Computed values

Zn2NiO3 in P-3m1 by PBE -> G_VRH 62.78 GPa, modulus of elasticity (Hill average) 168.0 GPa, elastic constant C11 264.1 GPa, elastic constant C12 134.9 GPa, elastic constant C13 123.9 GPa, elastic constant C33 265.8 GPa
rock-salt CaS in Fm-3m by PET-OMAD-S (machine-learned potential) -> atomic volume 22.3 Å³/atom; vs expt.: volume = 23.03 Å³/atom (diffraction)
beta-Sn3N4 in P6_3/m by PET-OMAD-S (machine-learned potential) (remark: without LO-TO splitting) -> highest optical phonon frequency at Γ 755 cm^-1
ordered Hf0.5Zr0.5Se1.5Te0.5 in P3m1, biaxially strained by -1.5% in the (0001) plane by optB88-vdW -> theoretical Eg 0.00 eV
ordered GeSe0.5Te0.5, nanosheet, both in-plane lattice constants changed by +1.5% by rev-vdW-DF2 -> me* 0.23 m_e
WMoGe2Si2 in Amm2, +0.5% biaxial strain in the (001) plane by PBE -> E_strain 0.912 meV atom⁻¹, average in-plane stress (tensile positive) 2.112 GPa
Ni by LAK -> net magnetization 0.77 μB/atom; vs expt.: saturation moment per atom = 0.6043 μB
AgC12 in P6/mmm by vdW-DF-cx (remark: doubtful: it relaxed to a cell whose proportions differ from the given one's by over 8%) -> enthalpy of formation 0.32 eV/atom
Nb3Mo3PtAl in Pmm2, under uniaxial strain of -1% in the [100] direction by PBEsol -> average DOS within approximately ±0.2 eV of the Fermi level 1.135 states/eV per atom, E_strain 1.993 meV atom⁻¹, σ (uniaxial, tension positive) -3.808 GPa
ordered Hf0.25Zr0.25Ti0.5O2 in C222, biaxially strained by -2% in the (100) plane by PBEsol -> theoretical minimum direct band gap 2.186 eV
BSi2N in Pmm2 by PBE+D3 -> average DOS within approximately ±0.2 eV of the Fermi level 0.179 states/eV per atom, mean Fermi velocity ⟨vF⟩ 8.086 10⁵ m/s
Pt3PdGe2Si2 in Pm, under uniaxial strain of +1.6% in the [100] direction by PET-OMAD-S (machine-learned potential) -> atomic volume 15.5 Å³/atom